{"formula": "Al4As3Sb", "sg": "Pmm2", "case": "-0.8% biaxial strain in the (100) plane", "xc": "PBEsol0", "theoretical min. direct gap [eV]": 2.310}
{"formula": "tetragonal TaWAl₆", "sg": "P4/mmm, No. 123", "xc": "DFT (PBE)", "elastic stiffness coefficient c33 [GPa]": 170.4, "elastic stiffness coefficient c44 [GPa]": 97.82}
{"formula": "rhombohedral MnWF₆", "sg": "R3̄, No. 148", "case": "under biaxial strain of +1.6% in the (0001) plane, other dimensions fixed", "xc": "DFT (PBE)", "net spin moment [μ_B/atom]": 0.38}
{"formula": "ScBP2", "sg": "P-3m1", "case": "+1.5% uniaxial strain along [0001]", "xc": "PBE+D3(BJ)", "cell length a [Å]": 3.208, "lattice parameter c [Å]": 12.53, "density [g cm⁻³]": 3.501, "mean nearest-neighbour distance [Å]": 2.175, "shortest Sc nearest-neighbour distance [Å]": 2.614, "longest Sc bond length in the first coordination shell [Å]": 2.756}
{"formula": "Li2Co3VO8", "sg": "R-3m", "xc": "vdW-DF-cx", "volume per atom [A^3/atom]": 9.2}
{"formula": "Pd3Co3GeSi2", "sg": "P-6", "case": "spins ferromagnetic", "xc": "DFT (PBE)", "density of electronic states g(E) within roughly 0.4 eV on either side of the Fermi level [states/eV per atom]": 0.800, "spin polarisation near the Fermi level [%]": -46.72, "maximum spin magnetic moment on a single atom [μB]": 0.696}
{"formula": "monoclinic NbWS₄", "sg": "Cm, No. 8", "xc": "rev-vdW-DF2", "density of electronic states g(E) within roughly 0.2 eV on either side of the Fermi level [states/eV per atom]": 0.458}
{"formula": "orthorhombic ZnGeN₂", "sg": "Pna2₁, No. 33", "case": "lattice parameters set to ZnSiN₂ values", "xc": "DFT (PBE)", "theoretical min. direct gap [eV]": 2.227, "expt.": "unstrained ZnGeN2 (Pna21): band gap 3.4 eV (photoluminescence)"}
{"formula": "rhombohedral Pb₂HfTiO₆", "sg": "R3m, No. 160", "case": "under biaxial strain of +1.5% in the (112̄0) plane, other dimensions fixed", "xc": "PET-OMat-S (machine-learned potential)", "E_strained − E_unstrained [meV per atom]": 4.695, "average in-plane stress (tensile positive) [GPa]": 3.465}
{"formula": "monoclinic Ba₄Fe₆WO₁₆", "sg": "C2, No. 5", "xc": "PBE+U", "cell length a [Å]": 14.34, "length of lattice vector b [Å]": 10.28, "lattice parameter c [Å]": 10.14, "cell angle beta (conventional cell) [degrees]": 134.9}
{"formula": "beta-Zn₂V₂O₇", "case": "ε = -3.6% along [100], all other strain components zero", "xc": "rSCAN", "hole effective mass (harmonic mean over directions) [m_e]": 2.546}
{"formula": "ilmenite NiTiO3", "sg": "R-3", "case": "+2.4% biaxial strain in the (0001) plane, other dimensions held", "xc": "PET-OMat-S (machine-learned potential)", "E_strained − E_unstrained [meV per atom]": 16.44, "average in-plane stress (tensile positive) [GPa]": 10.09}
{"formula": "tetragonal NaC", "sg": "I4₁/acd, No. 142", "xc": "DFT (PBEsol)", "volume per atom [A^3/atom]": 17.6, "expt.": "volume 17.13 Å³/atom (diffraction)"}
{"formula": "PbGe4Se3Te2", "sg": "R3m", "xc": "DFT (LDA)", "remark": "doubtful: the gap is so narrow that the bands may be inverted", "hole effective mass (harmonic mean over directions) [m_e]": 0.131}
{"formula": "monoclinic LiAuO", "sg": "C2/c, No. 15", "case": "P = 2.5 GPa", "xc": "DFT (PBEsol)", "theoretical min. direct gap [eV]": 0.520}
{"formula": "tetragonal PtAu", "sg": "P4/mmm, No. 123", "xc": "DFT (PBEsol)", "volume per atom [A^3/atom]": 15.9}